DFT results

Calculations on Pt2SnVSe6 (P3m1) with r²SCAN+rVV10 yield a volume of 21.8 Å³/atom.
With PBEsol, we obtain for CoPd5CuGaS2 (C222, No. 21) a volume of 13.9 Å³/atom.
With r²SCAN+rVV10, we obtain for In2WSe4 (Pnma, No. 62) (no spin) a volume of 30.2 Å³/atom.
With r2SCAN, we obtain for α-B2O3 (P3121) a volume of 9.1 Å³/atom. Experiment gives it a volume of 9.05 Å³/atom (diffraction).
Calculations on Mo2TcNi3Si3 (Pnma, No. 62) with r2SCAN yield a volume of 12.4 Å³/atom.
With r2SCAN, we obtain for La2TiAu4O2 (Ccce, No. 68) a volume of 20.1 Å³/atom.
Calculations on LiAlGeSe4 (I-4, No. 82) with HSEsol yield a volume of 24.7 Å³/atom.
With r2SCAN, we obtain for Ti5Ge (P21/m, No. 11) a volume of 16.5 Å³/atom.
Calculations on MnRu2Se5 (Pmn21) with r²SCAN+rVV10 yield a volume of 18.5 Å³/atom.
Calculations on Ag2ZnRuO4 (C2/m, No. 12) with r2SCAN yield a volume of 12.8 Å³/atom.
With r²SCAN+rVV10, we obtain for Ru2P2Se (Cmmm, No. 65) a volume of 15.2 Å³/atom.
Calculations on Mo5Si2 (I-4m2, No. 119) with r2SCAN yield a volume of 14.4 Å³/atom.